Computed values

Crystal; Space group; Functional; Calculated E_g (direct) [eV]; observed
cubic perovskite lead metastannate; -; HSE06; 4.465; PbSnO3 (Fd-3m): band gap = 2.8 eV (powder, UV-vis diffuse reflectance)
orthorhombic tin(IV) oxide; Imma; SCAN; 2.421; SnO2 (P42/mnm): band gap = 3.6 eV (300 K, optical)